{"formula": "Ga4Sb3Bi", "sg": "P-4m2", "xc": "rev-vdW-DF2", "remark": "doubtful: it includes the strain energy of another functional's geometry", "E_f [eV/atom]": -0.09}
{"formula": "Ba2TiSnO6", "sg": "Pmm2", "case": "+0.5% isotropic strain within the (010) plane", "xc": "GGA-PBE", "electron band mass [mₑ]": 0.36}
{"formula": "yavapaiite-type BaGeP2O8", "sg": "C2/m", "case": "-2% uniaxial strain along [100]", "xc": "GGA-PBEsol", "unit-cell parameter a [angstrom]": 7.832, "unit-cell parameter b [angstrom]": 5.123, "cell length c [angstrom]": 7.737, "mass density [g/cm^3]": 4.298, "average nearest-neighbor distance [angstrom]": 1.665, "min. P–1NN distance [angstrom]": 1.521}
{"formula": "rock-salt HfN", "sg": "Fm-3m", "xc": "TPSS", "remark": "without LO-TO splitting", "highest Γ-point phonon frequency [cm-1]": 508}
{"formula": "Sc7InN8", "sg": "P2/m", "case": "-1.2% uniaxial strain along [001]", "xc": "GGA-PBE", "calculated bandgap [eV]": 0.35}
{"formula": "TaMoSe3Te", "case": "sheet, +1% biaxial strain in its plane", "xc": "r²SCAN", "D(E) averaged from about 0.2 eV below to about 0.2 eV above EF [states/eV per atom]": 0.456, "E(ε) − E(0) [meV per atom]": 2.523, "avg. in-plane σ2D (tension > 0) [N/m]": 1.226}
{"formula": "PbSrFeBiO6", "sg": "F-43m", "xc": "GGA-PBEsol", "remark": "not the ground state; doubtful", "D(E) averaged from about 0.2 eV below to about 0.2 eV above EF [states/eV per atom]": 0.208, "near-EF spin polarization [%]": -82.03}
{"formula": "ε-TaN", "sg": "P-62m", "xc": "LAK", "mean atomic volume [Å3/atom]": 11.7, "lab value": "volume 11.34 Å³/atom (diffraction)"}
{"formula": "In3GaSe3S", "sg": "P3m1", "case": "ε_biax = +3% in the (0001) plane, all other strains zero", "xc": "PBE+D3", "calculated bandgap [eV]": 0.00}
{"formula": "B2 LiAu", "case": "+1% isotropic strain within the (111) plane", "xc": "AM05", "D(E) averaged from about 0.2 eV below to about 0.2 eV above EF [states/eV per atom]": 0.241, "mean Fermi velocity ⟨vF⟩ [10⁵ m/s]": 11.31, "E(ε) − E(0) [meV per atom]": 1.677, "mean biaxial stress (tension positive) [GPa]": 1.629}
{"formula": "B1 ScSb", "xc": "r²SCAN", "mean atomic volume [Å3/atom]": 25.5, "lab value": "volume 25.14 Å³/atom (diffraction)"}
{"formula": "TaMo", "sg": "I41/amd", "xc": "GGA-PBEsol", "D(E) averaged from about 0.4 eV below to about 0.4 eV above EF [states/eV per atom]": 0.785, "energy relative to the Cmmm ordering [meV per atom]": 5.629}
{"formula": "Sr2ZrTiO6", "sg": "I4/m", "case": "at 6 GPa", "xc": "HSE", "calculated Eg (direct) [eV]": 4.428}
{"formula": "FeSe", "sg": "Cmme", "case": "at 1 GPa", "xc": "rev-vdW-DF2", "D(E) averaged from about 0.4 eV below to about 0.4 eV above EF [states/eV per atom]": 0.665, "highest spin moment of any atom [μB]": 1.315}
{"formula": "In3Al2As2Sb3", "sg": "R3m", "xc": "HSE", "calculated bandgap [eV]": 0.00}
{"formula": "HfSSe", "sg": "P63mc", "xc": "HSE", "calculated bandgap [eV]": 1.41}
{"formula": "Pd3Au3Sn2", "sg": "Pmm2", "case": "-2.4% biaxial strain in the (001) plane, other dimensions held", "xc": "r²SCAN+rVV10", "D(E) averaged from about 0.2 eV below to about 0.2 eV above EF [states/eV per atom]": 0.358}
{"formula": "BiAlO3", "sg": "R3m", "case": "at 7.5 GPa", "xc": "PBEsol+D3(BJ)", "directionally averaged hole effective mass (harmonic mean) [mₑ]": 1.388}
{"formula": "Pb2SnTiO6", "sg": "Pmm2", "xc": "GGA-PBE", "mass density [g/cm^3]": 7.553, "average nearest-neighbor distance [angstrom]": 2.042, "unit-cell parameter a [angstrom]": 3.875, "unit-cell parameter b [angstrom]": 7.747, "cell length c [angstrom]": 4.959, "average Sn-site bond length (5 nearest neighbors) [angstrom]": 2.048}
{"formula": "Ta4B3", "sg": "R3m", "xc": "GGA-PBE", "D(E) averaged from about 0.2 eV below to about 0.2 eV above EF [states/eV per atom]": 0.499}
{"formula": "CdI2-type SnSe2", "xc": "GW (G₀W₀@PBE)", "calculated bandgap [eV]": 0.74, "lab value": "band gap 1.02 eV"}
{"formula": "ordered Ge0.5Si0.5O2", "sg": "P-421m", "case": "at 2.5 GPa", "xc": "r²SCAN", "electron band mass [mₑ]": 0.38}
{"formula": "MgB2H8", "sg": "P-3m1", "xc": "rev-vdW-DF2", "mean atomic volume [Å3/atom]": 9.1}
{"formula": "Sr2ZrRuO6", "sg": "P4/mmm", "xc": "GGA-PBEsol", "remark": "not the ground state", "E_f [eV/atom]": -2.61}
{"formula": "RuCo3GeSi3", "sg": "R3", "xc": "PET-OMat-S (machine-learned potential)", "second-order elastic constant C44 [GPa]": 95.55, "isotropic Poisson ratio (VRH)": 0.293, "polycrystalline longitudinal elastic wave velocity vl [km/s]": 6.507, "transverse acoustic velocity vT in polycrystalline form [km/s]": 3.518, "Debye temperature derived from elastic moduli [K]": 512.2}
{"formula": "B3ScAl2N6", "sg": "P31m", "xc": "GGA-PBEsol", "E_f [eV/atom]": -0.97}
{"formula": "CdZnSSe", "sg": "Pmm2", "case": "at 1.5 GPa", "xc": "PBE+D3(BJ)", "electron band mass [mₑ]": 0.11}
{"formula": "VSe", "sg": "P63/mmc", "xc": "PET-OMat-S (machine-learned potential)", "remark": "not the ground state", "mean atomic volume [Å3/atom]": 17.9, "lab value": "volume 16.59 Å³/atom (diffraction)"}
{"formula": "ScCu2", "sg": "I4/mmm", "case": "at 10 GPa", "xc": "GGA-PBEsol", "mean atomic volume [Å3/atom]": 13.5}
{"formula": "α-Sn", "sg": "Fd-3m", "case": "at 6 GPa", "xc": "MACE-MPA-0 (machine-learned potential)", "remark": "without LO-TO splitting", "highest Γ-point phonon frequency [cm-1]": 190, "lab value": "Sn (alpha-Sn, diamond structure, Fd-3m): highest zone-centre phonon 197 cm⁻¹ (film, Raman spectroscopy)"}
{"formula": "SnSSe", "case": "2D sheet, +0.8% equibiaxial in-plane strain", "xc": "r²SCAN+rVV10", "remark": "doubtful", "electron affinity χ [eV]": 5.38}
{"formula": "GeSi11", "sg": "C2", "case": "+1.5% shear strain between [100] and [010]", "xc": "r²SCAN", "remark": "doubtful", "electron band mass [mₑ]": 0.38}